DFT results

formula & space group & system & method & theoretical E$_{g}$ (direct) [eV] & lab value \\
\hline
LiZrRhSn & F-43m, cubic & - & DFT-r2SCAN & 2.041 & - \\
Rb3TlCl4 & I4/mmm & +3% biaxial strain in the (100) plane & DFT-HSE06 & 4.826 & - \\
InS & R-3m & -3% biaxial strain in the (0001) plane & B1WC & 2.187 & unstrained InS (orthorhombic, Pnnm): smallest direct gap = 2.58 eV (single crystal, 10 K, optical absorption) \\
WMo2S2Se4 & Cm & -1.2% uniaxial strain along [010] & HISS+SOC & 1.882 & - \\
potassium hydrosulfide & P2$_{1}$/m, monoclinic & (001)-plane biaxial strain: -2.4% & Hartree-Fock & 11.06 & - \\
SrCu$_{2}$O$_{2}$ & I4$_{1}$/amd, tetragonal & -1% axial strain in the [001] direction & DFT-r2SCAN & 2.152 & SrCu2O2 (I41/amd): band gap = 3.2 eV (p-type) \\
Al$_{2}$BAs$_{3}$ & I-4m2, tetragonal & at p = 4 GPa & DFT-HSE06 & 1.681 & - \\
hydrogen & P6$_{3}$/mmc, hexagonal & at p = 1 GPa & DFT-r2SCAN & 8.517 & H2 (solid, P63/mmc) at ambient pressure: optical gap = 11.1 eV (solid hydrogen, absorption edge, approximate) \\
Na$_{2}$CuNbS$_{4}$ & I-42m, tetragonal & - & PBEsol+U & 1.823 & - \\
BaTiNb$_{2}$O$_{8}$ & P-3m1, trigonal & +3% axial strain in the [11-20] direction & DFT-HSE06 & 4.495 & - \\
K$_{2}$PtS$_{2}$ & Cmc2$_{1}$, orthorhombic & at p = 2 GPa & GW (G0W0@PBE) & 3.109 & - \\
HfTi$_{2}$Pt$_{4}$Bi$_{4}$ & I-42m, tetragonal & constrained to the HfTi$_{2}$Pt$_{4}$Sb$_{4}$ lattice & PBE0-1/3+SOC & 2.595 & - \\
ScInAl2N4 & R-3m & - & DFT-PBEsol & 2.299 & - \\
bromine & Fmmm, orthorhombic & at p = 2 GPa & HSE06+D3(BJ) & 0.757 & - \\
Be2SSe & P-4m2 & at 4 GPa & DFT-r2SCAN & 3.122 & - \\
Zn$_{4}$SSe$_{3}$ & I-42m, tetragonal & +2% axial strain in the [001] direction & WC & 1.265 & - \\